* CuSn2O3 (space group P4mm), +0.75% uniaxial strain along [110]: OFR2 electronic density of states near the Fermi level (within about 0.4 eV) 0.267 states/eV per atom
* Co2ScSn (space group Pm-3m): HSE12s electronic density of states near the Fermi level (within about 0.4 eV) 0.418 states/eV per atom, spin polarization around the Fermi energy -30.49 %, highest spin moment of any atom 1.713 μ_B [observed: Co2ScSn (Fm-3m): ordered moment 0.55 μB (for Co, magnetization at 5 K)]